Simulation summary

[PBEsol] barium metastannate (BaSnO₃) [Imma]: volume = 14 Å³ per atom; vs observed: BaSnO3 (Pm-3m): volume = 13.87 Å³/atom (diffraction)
[PBEsol] KNi₂Se₂ [I4/mmm], (001)-plane biaxial strain: +2.4%: volume = 20 Å³ per atom; vs observed: unstrained KNi2Se2 (I4/mmm): volume = 20.49 Å³/atom (300 K, diffraction)
[GW (G0W0 from PBE)] Ga₂Al₂AsP₃ [Fmm2], +1% [010] uniaxial strain: calculated band gap = 2.0 eV
[PET-OMat-S (machine-learned potential)] Zn₆S₅Se [P4̄m2], +4.5% [110] uniaxial strain: energy relative to the unstrained cell = 7.806 meV/atom, uniaxial stress, positive in tension = 2.733 GPa